PBEsol run on ordered BiOCl0.5I0.5 in P4mm, tetragonal finished: shear modulus (Hill average) = 21.84 GPa, Young's modulus (Hill average) = 53.73 GPa, elastic constant C11 = 116.2 GPa, elastic constant C12 = 49.90 GPa, elastic constant C13 = 17.04 GPa
PBEsol run on ordered Hf0.5Ti0.5WO4 in Imm2, orthorhombic (remark: without LO-TO splitting) finished: top optical phonon = 750 cm-1
PBEsol run on HfTiIr2Au2Ga2 in P-4m2 finished: bulk modulus = 184 GPa
mBEEF run on LiAuH2 in R-3m, rhombohedral, -3% uniaxial strain along [0001] finished: volume = 10.5 Å³/atom
AM05 run on rock-salt GaN in Fm-3m (remark: without LO-TO splitting) finished: top optical phonon = 245 cm-1; vs lab value: GaN (F-43m): highest zone-centre phonon 552 cm⁻¹
PBEsol run on KRbNa2ZrS3Se in Cm, monoclinic finished: mean electron mass = 0.62 m_e
BEEF-vdW run on Ti2GaP in Cmcm finished: energy of formation = -0.75 eV/atom
LDA run on epsilon-FeSi-type NiSi, +2.4% uniaxial strain along [111], other dimensions held finished: theoretical band gap = 0.00 eV; vs lab value: unstrained NiSi (Pnma): band gap 0 eV (metallic, no gap)
rev-vdW-DF2 run on Bi2Se3 in P-3m1, trigonal (remark: without LO-TO splitting) finished: top optical phonon = 177 cm-1; vs lab value: Bi2Se3 (rhombohedral tetradymite, R-3m): highest zone-centre phonon 178.2 cm⁻¹ (single crystal, 10 K, Raman scattering)
PBEsol run on Cd4SO3 in P-43m, cubic finished: bulk modulus = 91 GPa
PBEsol run on SrLaNO in R3m finished: mean electron mass = 0.61 m_e
r2SCAN run on WRu2Ag in Cmcm, orthorhombic finished: electron-phonon coupling constant λ = 0.707, electrons' mean free path at 300 K = 2.005 nm
r2SCAN+D3(BJ) run on ZrTa3Si2Ge2Te4 in Fmm2, orthorhombic finished: density of states within about 0.4 eV of the Fermi level = 0.369 states/eV per atom, highest zone-centre vibration of the computed cell = 377.5 cm⁻¹, energy of mixing from ZrTa3Si4Te4 and ZrTa3Ge4Te4 in the I4mm structure = 5.211 meV/atom
r2SCAN run on Li2PdCu9 in P-3m1, trigonal finished: theoretical band gap = 0.00 eV
PET-OMat-S (machine-learned potential) run on Mg3Mn2HgS6 in P3m1 (remark: not the ground state) finished: shear modulus (Hill average) = 17.44 GPa, Young's modulus (Hill average) = 47.38 GPa, elastic constant C11 = 81.32 GPa, elastic constant C12 = 47.06 GPa, elastic constant C13 = 41.07 GPa, elastic constant C33 = 80.56 GPa
PBEsol run on Y3Sc2Ga2N7 in R-3m, rhombohedral finished: lowest optical phonon at the zone centre (negative if imaginary) = 58.28 cm⁻¹
PBEsol run on 4H-Ge (remark: without LO-TO splitting) finished: top optical phonon = 286 cm-1; vs lab value: Ge (diamond, Fd-3m): highest zone-centre phonon 300.7 cm⁻¹ (single crystal, 298 K, Raman scattering)
PBEsol run on YScIn2N4 in R-3m, rhombohedral finished: bulk modulus = 184 GPa
PET-OMat-S (machine-learned potential) run on PbGe5 in P3m1 (remark: without LO-TO splitting) finished: top optical phonon = 255 cm-1
r2SCAN run on MnCo7 in P4/mmm, tetragonal (remark: doubtful) finished: highest zone-centre vibration of the computed cell = 311.9 cm⁻¹
r2SCAN run on IrCu7 in Fm-3m, cubic finished: theoretical band gap = 0.00 eV
sX-LDA run on Sc2O2S in P63/mmc finished: theoretical band gap = 2.91 eV
r2SCAN run on V6PtCd in Pm-3, cubic, on the lattice of V6PtIn (remark: doubtful: the average over energy may be far from the value at the Fermi level itself, and can even change the other way) finished: density of states within about 0.2 eV of the Fermi level = 1.269 states/eV per atom
SevenNet-l3i5 (machine-learned potential) run on B2NP in R3m, rhombohedral finished: bulk modulus = 185 GPa